1. tetragonal Pb<sub>3</sub>SeSnTe<sub>3</sub> (P4/mmm, tetragonal): r2SCAN lattice constant a 4.533 Å, unit-cell edge length c 12.83 Å, crystal density 7.572 g/cm3, mean nearest-neighbour distance 3.159 Å, shortest center-to-vertex distance in the Te coordination polyhedron 3.176 Å, longest Te bond length in the first coordination shell 3.302 Å
2. δ′-dititanium nitride, under biaxial strain of -3% in the (100) plane: HSE06 V/N 12 A^3/atom; vs experiment: unstrained Ti2N (I41/amd): volume = 12.58 Å³/atom (diffraction)
3. tetragonal intermetallic WNiCu<sub>2</sub> (P4mm, tetragonal): HSE06 V/N 12 A^3/atom
4. monoclinic intermetallic Zn<sub>3</sub>Al (C2/m, monoclinic): r²SCAN-L density of electronic states g(E) within roughly 0.2 eV on either side of the Fermi level 0.279 states/eV per atom, mean Fermi speed 13.35 10⁵ m/s
5. triclinic hafnium niobium vanadium sulfide (Hf<sub>2</sub>Nb<sub>5</sub>VS<sub>12</sub>) (P1, triclinic): MACE-MPA-0 (machine-learned potential) V/N 21 A^3/atom
6. monoclinic AsClHg<sub>3</sub>I<sub>2</sub> (Pm, monoclinic): HSE06 calculated E<sub>g</sub> 1.1 eV
7. TlPF6 (R-3m): DD-r²SCANH calculated E<sub>g</sub> 9.7 eV
8. cubic O<sub>4</sub>SnTe (P2<sub>1</sub>3, cubic): r2SCAN (remark: doubtful) directionally averaged hole effective mass (harmonic mean) 3.007 m0
9. Cr8N (Fm-3m): PBEsol V/N 11 A^3/atom
10. LaAl2Si2 (P-3m1), +3% biaxial strain in the (0001) plane: PET-MAD-S 1.6 (machine-learned potential) V/N 23 A^3/atom
11. trigonal ordered Si<sub>0.5</sub>Ge<sub>0.25</sub>Sn<sub>0.25</sub> (P3m1, trigonal), at a pressure of 1 GPa: PET-OMat-S (machine-learned potential) V/N 24 A^3/atom
12. triclinic CGePbSi<sub>8</sub>Sn (P1, triclinic): PBEsol density of electronic states g(E) within roughly 0.4 eV on either side of the Fermi level 0.153 states/eV per atom, Γ-point frequency of the computational cell's topmost phonon branch 703.1 1/cm, mixing energy relative to SnPbGe<sub>2</sub>Si<sub>8</sub> and SnPbC<sub>2</sub>Si<sub>8</sub> in the P1 structure 26.04 meV/atom
13. tetragonal calcium ruthenium zinc boride (CaRu<sub>2</sub>Zn<sub>2</sub>B) (P4/mmm, tetragonal): PET-OMat-S (machine-learned potential) modulus of rigidity (Hill average) 57.74 GPa, Young's modulus (Voigt–Reuss–Hill average) 147.6 GPa, C<sub>11</sub> 267.1 GPa, C<sub>12</sub> 48.81 GPa, C<sub>13</sub> 57.56 GPa, C<sub>33</sub> 160.5 GPa
14. CoNiP (P4/nmm): r2SCAN V/N 11 A^3/atom
15. La2O2BrI (P4mm): DD-r²SCANH calculated minimum direct energy gap 5.458 eV
16. Al4PAs3 (Pm): r²SCAN+D3(BJ) (remark: doubtful: it includes the strain energy of another functional's geometry) ΔE<sub>f</sub> -0.6 eV per atom
17. tetragonal ordered Si<sub>0.875</sub>Sn<sub>0.125</sub> (I-42m, tetragonal): LDA V/N 21 A^3/atom
18. Co2ZnSn (Fm-3m), +0.8% biaxial strain in the (110) plane: PET-OMat-S (machine-learned potential) V/N 14 A^3/atom
19. tetragonal ordered GaP<sub>0.2</sub>As<sub>0.8</sub> (I-4, tetragonal): MACE-MPA-0 (machine-learned potential) B<sub>0</sub> 70 GPa
20. rhombohedral Pb<sub>7</sub>Se<sub>5</sub>Te<sub>2</sub> (R-3m, rhombohedral): HSE06 calculated minimum direct energy gap 0.796 eV
21. orthorhombic ordered Rb<sub>0.5</sub>Li<sub>0.5</sub>Br (Immm, orthorhombic), +0.75% strain applied along the [100] axis: PBEsol strain energy per atom 0.121 meV/atom, σ (uniaxial, tension positive) 0.169 GPa
22. tetragonal intermetallic Ti<sub>2</sub>Rh (I4/mmm, tetragonal): HISS mean Fermi speed 5.399 10⁵ m/s
23. tetragonal AgBHg<sub>2</sub>Se<sub>4</sub> (I-4, tetragonal), (001) plane strained biaxially by +1.6%, remaining dimensions unchanged: rVV10 calculated E<sub>g</sub> 0.0 eV
24. Nb4AsP3 (Pmm2), -1.5% biaxial strain in the (001) plane: MS-PBEl V/N 16 A^3/atom